Calculated properties

FeB (space group Cmcm) by MS-B86bl => magnetic moment per atom 0.69 μB/atom; vs expt.: FeB (beta-FeB type, Pnma): saturation moment per atom = 0.55 μB (4 K, magnetometry)
MnN3SrZr, (110) thin film, thickness ≈ 9 Å, indices referred to the ordered cell by DFT-HSE06 => magnetic moment per atom 0.28 μB/atom
cubic Cs2UBr6 (dicesium uranium hexabromide) (space group Fm-3m), (111)-oriented surface, slab thickness = 12.7 Å by HISS => magnetic moment per atom 0.22 μB/atom
Co2Ir3W, (110) thin film, slab thickness of about 8 Å, indexed in the ordered cell, Co atoms nearest the surface replaced with Ru by DFT-PBEsol => magnetic moment per atom 0.20 μB/atom
Ru6Cu2IrCo6 (space group Cm) by DFT-r2SCAN (remark: not the ground state) => magnetic moment per atom 0.97 μB/atom
orthorhombic O4TiV (space group Imm2) by SOGGA => magnetic moment per atom 0.16 μB/atom
CoPt (space group R3m) by DFT-r2SCAN => magnetic moment per atom 1.13 μB/atom; vs expt.: CoPt (tetragonal, P4/mmm): saturation moment per atom = 1.18 μB
trigonal Co2Mo3NiSi3 (space group P3m1), (11-20)-oriented surface, slab thickness = 3.8 Å by DFT-PBEsol => magnetic moment per atom 0.12 μB/atom
Mn3Ge (space group Pm-3m) by DFT-PBEsol => magnetic moment per atom 1.25 μB/atom; vs expt.: Mn3Ge (D0_22, I4/mmm): saturation moment per atom = 0.23 μB (298 K, composition Mn3.4Ge)
Gd3CuO6 (space group P-1) by DFT-r2SCAN => magnetic moment per atom 2.10 μB/atom
tetragonal Fe5Ni3PdPt (space group P4mm) by DFT-PBEsol => magnetic moment per atom 1.61 μB/atom
rhombohedral CoIrNiRh (space group R3m) by DFT (LDA) => magnetic moment per atom 0.56 μB/atom
tetragonal CoNi2 (space group I4_1/amd), (001)-oriented surface, slab thickness = 20.7 Å by DFT-PBEsol => magnetic moment per atom 1.02 μB/atom
SmPdP (space group P63/mmc) by DFT-PBEsol => magnetic moment per atom 1.81 μB/atom
tetragonal AlCo4Ti5 (space group P4/mmm), (110)-oriented surface, slab thickness = 8.1 Å by DFT-PBEsol => magnetic moment per atom 0.00 μB/atom
FeIr4Zn, (110) film, about 8 Å thick, with Os for the outermost Fe by DFT-PBEsol => magnetic moment per atom 0.13 μB/atom